{"compound": "NiSe", "space_group": "P42/mmc", "system": "-1.5% uniaxial strain along [001]", "method": "r2SCAN meta-GGA", "remark": "without LO-TO splitting", "top zone-centre optical mode [cm⁻¹]": 314}
{"compound": "galena (lead sulfide)", "space_group": "Fm3̄m", "method": "PET-OMat-S (machine-learned potential)", "remark": "without LO-TO splitting", "top zone-centre optical mode [cm⁻¹]": 41, "measured": "highest zone-centre phonon = 65.04 cm⁻¹ (300 K, zone-centre TO phonon)"}